Simulation summary

formula, space group, functional, volume per atom [Å³/atom], measured
La₂ReO₅, "I4/m, tetragonal", DFT-PBE, 15.3, -
KNa₂BiF₆, "Pmn2₁, orthorhombic", DFT-r2SCAN, 13.7, -
Ba2NiReO6, Fm-3m, DFT-r2SCAN, 13.0, -
SrAlBO₄, "P6₃, hexagonal", DFT-PBE, 12.1, -
PtAs₂O₆, "P3̄1m, trigonal", DFT-r2SCAN, 10.8, -
Ag2BeS2, Ibam, r²SCANh, 17.3, -
NiCl₃, "Fdd2, orthorhombic", DFT-PBE, 22.8, -
Li₂MnReO₆, "R3, rhombohedral", DFT-r2SCAN, 9.8, -
Rb₂InH₂(BH₄), "P2₁/m, monoclinic", DFT-r2SCAN, 18.8, -
LiSc₃Al₂, "P3̄m1, trigonal", DFT-r2SCAN, 19.8, -
WS₂, "R3m, rhombohedral", DFT-PBE, 22.0, WS2 (P63/mmc): volume = 17.68 Å³/atom (diffraction)
UTi₂Ta₂N₅, "R3̄m, rhombohedral", DFT-r2SCAN, 10.8, -
KTa(PO₄)₂, "R3̄, rhombohedral", DFT-r2SCAN, 14.8, -
NiTc₂O₈, "P3̄m1, trigonal", r²SCAN+U, 15.7, -
P₄Br₃Cl₁₁, "R3, rhombohedral", r²SCAN+D4, 30.4, -
Fe₄Al₃CrO₁₂, "R3, rhombohedral", r²SCAN+U, 9.5, -